Crystal & Symmetry & System & Method & Remark & Result & experiment \\
\hline
Ba$_2$CuAuO$_4$ & P4/mmm, #123 & -2% biaxial strain in the (100) plane & DFT (PBEsol) & - & volume 16.0 Å³ per atom & - \\
LiCuAl$_2$Te$_4$ & I$\bar{4}$, #82 & - & r2SCAN+D4 & - & hole mass (harmonic mean over directions) 0.449 m_e & - \\
Sr$_2$Pt$_3$Ge & R$\bar{3}$m, #166 & - & DFT (r2SCAN) & - & energy of formation -0.88 eV per atom & - \\
ZnAl$_2$HfO$_6$ & R3, #146 & - & r2SCAN+D3(BJ)-ATM & - & mean electron mass 0.47 electron masses & - \\
rock-salt BaO & Fm-3m & - & DFT (r2SCAN) & without LO-TO splitting & top optical phonon 104 cm⁻¹ & highest zone-centre phonon = 146 cm⁻¹ (infrared TO mode) \\
Ta2NbWO6 & R3 & - & DFT (r2SCAN) & - & energy of formation -2.12 eV per atom & - \\
ordered BaS$_{0.25}$Se$_{0.75}$ & Cmmm, #65 & +1.2% biaxial strain in the (100) plane & hybrid DFT (HSE06) & - & calculated smallest direct gap 2.883 eV & - \\
Al$_2$B$_3$N$_5$ & Imm2, #44 & at 3 GPa & DFT (r2SCAN) & - & calculated smallest direct gap 3.822 eV & - \\
Sr$_8$N$_4$Se & F$\bar{4}$3m, #216 & - & OFR2 & doubtful: it includes the strain energy of another functional's geometry & energy of formation -0.84 eV per atom & - \\
NaMgBN$_2$ & I$\bar{4}$m2, #119 & - & PET-OMAD-S (machine-learned potential) & - & shear modulus (Hill average) 16.56 GPa; Young's modulus (Hill average) 45.99 GPa; elastic constant C11 83.62 GPa; elastic constant C12 68.95 GPa; elastic constant C13 50.19 GPa; elastic constant C33 114.7 GPa & - \\
WSi$_2$ & Fmmm, #69 & - & PET-OMAD-S (machine-learned potential) & - & volume 13.4 Å³ per atom & WSi2 (I4/mmm): volume = 13.48 Å³/atom (diffraction) \\
Cs$_2$BaZn$_2$Se$_3$S & Cm, #8 & - & PBEsol+D3(BJ) & doubtful: it includes the strain energy of another functional's geometry & energy of formation -1.19 eV per atom & - \\
CuInAl$_3$GaO$_8$ & R3m, #160 & -1.5% biaxial strain in the (0001) plane, other dimensions held & DFT (PBEsol) & without LO-TO splitting & top optical phonon 783 cm⁻¹ & - \\
Ca$_2$MnO$_3$ & P$\bar{3}$m1, #164 & - & PBEsol0 & - & calculated band gap 4.15 eV & - \\
Ca$_3$AgAl$_3$Sn$_2$ & P$\bar{6}$2m, #189 & - & DFT (PBEsol) & - & elastic constant C33 118.4 GPa; elastic constant C44 50.95 GPa; Poisson's ratio (Hill average) 0.205; longitudinal speed of sound in a polycrystal 5.013 km/s; transverse speed of sound in a polycrystal 3.053 km/s; elastic Debye temperature 354.1 K & - \\
Cs2Pd2PtSe4 & Fmmm & +0.75% biaxial strain in the (010) plane & DFT (r2SCAN) & - & lattice constant a 6.568 Å; lattice constant b 11.31 Å; lattice constant c 14.51 Å; density 6.098 g/cm³; mean distance to the nearest neighbour 2.772 Å; shortest distance from Cs to its first shell of neighbours 3.824 Å & - \\